DFT results

Q: What does PET-MAD-S 1.6 (machine-learned potential) give for Al7As2Sb5 (R3m)?
A: The ΔHf is -0.33 eV per atom.

Q: What does PET-OMAD-S (machine-learned potential) give for YGa5N6 (P-3m1)?
A: The lowest zone-center optical phonon frequency (negative if imaginary) is 67.29 1/cm.

Task: estimate the DFT (PBE) result for FeAs2CrP6 (C2/c).
Answer: net magnetic moment μ 0.21 μB/atom

Task: estimate the PET-OMat-S (machine-learned potential) result for cubic SrVO3 (Pm-3m) (-1.5% biaxial strain in the (110) plane).
Answer: mean atomic volume 11.7 Å3/atom
Experimentally, unstrained SrVO3 (Pm-3m) has a volume of 11.35 Å³/atom (diffraction).

Q: What does r2SCAN+rVV10 give for O5RbTa2 (Cmmm) (remark: doubtful: it includes the strain energy of another functional's geometry)?
A: The ΔHf is -2.91 eV per atom.

Task: estimate the PET-OMat-S+D3(BJ) (machine-learned potential) result for GaNaO6Si2 clinopyroxene.
Answer: mean atomic volume 10.6 Å3/atom
Experimentally, it has a volume of 10.44 Å³/atom (296 K, diffraction).

Task: estimate the DFT (LDA) result for Ge3N4 (P31c) (+1% biaxial strain in the (0001) plane).
Answer: static relative permittivity 9.7
In the lab, Ge3N4 (phase not stated) shows a static permittivity of 6.5 (film).

Q: What does MACE-MPA-0 (machine-learned potential) give for LuMnHg2 (P4/mmm) (+1% biaxial strain in the (100) plane)?
A: The mean atomic volume is 21.4 Å3/atom.

Q: What does MACE-MPA-0 (machine-learned potential) give for InSn5Y2 (I4/mmm)?
A: The ΔHf is -0.44 eV per atom.

Task: estimate the PET-OMAD-S (machine-learned potential) result for SrCaGe (Pnma).
Answer: mean atomic volume 29.5 Å3/atom
In the lab, it shows a volume of 30.77 Å³/atom (diffraction).

Task: estimate the PW91 result for Mn3Co3AsP2 (P-62m) (+4.5% shear strain between [1-100] and [11-20]) (remark: doubtful: it includes the strain energy of another functional's geometry).
Answer: strain energy per atom 6.389 meV/atom

Task: estimate the DFT (PBE) result for N4ScTi3 (Pm-3m) (-1% biaxial strain in the (001) plane).
Answer: calculated band-gap energy 0.00 eV